ZrSn3S8 [R-3m, rhombohedral] by r2SCAN meta-GGA -> average volume per atom 24 Å^3/atom
Pb2Zn2S3Se [P3m1, trigonal] by DFT (PBEsol) -> average volume per atom 26 Å^3/atom
AlBNAs [P-6m2] by revPBE+D3(BJ) -> average volume per atom 14 Å^3/atom
TiZrCu [I4mm, tetragonal] by MACE-MPA-0 (machine-learned potential) -> average volume per atom 17 Å^3/atom
Ga2AlP3 [C222, orthorhombic], (010) in-plane biaxial strain of -3% by DFT (PBE) -> average volume per atom 20 Å^3/atom
ordered PbS0.5Se0.5 [Amm2, orthorhombic] by DFT-LDA -> average volume per atom 26 Å^3/atom
LiMnVF6 [P42nm, tetragonal], (110) in-plane biaxial strain of -1.5% by DFT (PBEsol) -> average volume per atom 11 Å^3/atom; vs experiment: unstrained LiMnVF6 (P42nm): volume 11.72 Å³/atom (293 K, diffraction)
Nb2Mo2CN3 [P2/m], -1% uniaxial strain along [010] by DFT (PBE) -> average volume per atom 10 Å^3/atom
Fe2Co4AgSi [R-3m, rhombohedral] by PET-OMat-S (machine-learned potential) -> average volume per atom 12 Å^3/atom
Au2AlSn [P-6m2], -2.25% uniaxial strain along [0001] by revPBE -> average volume per atom 22 Å^3/atom
Sr2HfZrN4 [C2/m] by revPBE -> average volume per atom 15 Å^3/atom
NbW2Mo [P2/m, monoclinic] by DFT (PBE) -> average volume per atom 16 Å^3/atom
La2TiO5 [Pnma], -2% biaxial strain in the (010) plane by SevenNet-0 (machine-learned potential) -> average volume per atom 15 Å^3/atom; vs experiment: unstrained La2TiO5 (Pnma): volume 15.32 Å³/atom (diffraction)
Pt2Ni2SiGe3 [Pm] by DFT (PBE) -> average volume per atom 15 Å^3/atom
Co9S8 [Fm-3m], +1.5% biaxial strain in the (001) plane by MACE-MPA-0 (machine-learned potential) -> average volume per atom 14 Å^3/atom; vs experiment: unstrained Co9S8 (Fm-3m): volume 14.39 Å³/atom (diffraction)
Sr2NbZrO6 [P4/mmm], at 10 GPa by DFT (PBEsol) -> average volume per atom 13 Å^3/atom